Calculated properties

| Crystal | Space group | Functional | Volume [Å³/atom] | experiment |
|---|---|---|---|---|
| NbBi2 | C2/m, #12 | r²SCAN+rVV10 | 25 | - |
| CaIn3 | P6_3/mmc, #194 | r²SCAN | 26 | - |
| BaSrNb2O6 | P4/mmm, #123 | r²SCAN | 13 | - |
| NbSiSe | P4/nmm, #129 | r²SCAN+rVV10 | 18 | - |
| Li2ReH9 | Cm, #8 | r²SCAN | 8 | - |
| Ta6VW | Cmmm, #65 | r²SCAN | 17 | - |
| Sr2Mg4Zn3Ga | P-4m2, #115 | r²SCAN | 24 | - |
| Yb3H8 | P-31m, #162 | r²SCAN | 9 | volume = 9.50 Å³/atom (diffraction) |
| Sc3Hf2Si4 | P4_12_12, #92 | r²SCAN | 18 | - |
| Ca2PdAuAs2 | P-6m2, #187 | r²SCAN | 22 | - |
| NdZnTl | P6_3/mmc, #194 | r²SCAN | 25 | - |
| SrMnRhP2 | I-4m2, #119 | r²SCAN | 18 | - |